Simulation summary

KNa3Mg4(BO3)4 (space group R3) by r2SCAN meta-GGA -> static relative permittivity 6.3
LaOBr (space group P4/nmm) by r²SCAN+rVV10 -> static relative permittivity 14.2; vs observed: LaOBr (tetragonal layered, P4/nmm): static permittivity 9 (nanostructure, along c, 300 K, Dirac point shift in dual-gated graphene field-effect devices)
TaB2PO8 (space group R3) by r²SCAN+rVV10 -> static relative permittivity 4.4
Nb3O7Cl (space group Pnma) by r2SCAN meta-GGA -> static relative permittivity 54.8
Hg2Si2O5 (space group C2) by HSE06 hybrid DFT -> static relative permittivity 5.5
LaThTaO6 (space group P-62c) by r2SCAN meta-GGA -> static relative permittivity 20.4
Tl2SiF6 (space group Fm-3m) by r2SCAN meta-GGA -> static relative permittivity 12.2
KIO3 (space group P1) by r2SCAN meta-GGA -> static relative permittivity 7.7; vs observed: static permittivity 16.9 (at 2 MHz)
PbFCl-type BaBrF by r2SCAN meta-GGA -> static relative permittivity 8.6
PbLa2S4 (space group P2221) by r²SCAN+rVV10 -> static relative permittivity 51.7
Nowotny–Juza LiCdP by r2SCAN meta-GGA -> static relative permittivity 16.5
BeB2S4 (space group I-4) by r2SCAN meta-GGA -> static relative permittivity 7.6
CsNaHfO3 (space group I4mm) by r2SCAN meta-GGA -> static relative permittivity 10.2
InPS4 (space group Pc) by r²SCAN+rVV10 -> static relative permittivity 9.0
SnICl (space group Pnma) by r²SCAN+rVV10 -> static relative permittivity 39.2
Ga2O3 (space group R3m) by r²SCAN+rVV10 -> static relative permittivity 19.1; vs observed: Ga2O3 (β, monoclinic, C2/m): static permittivity 10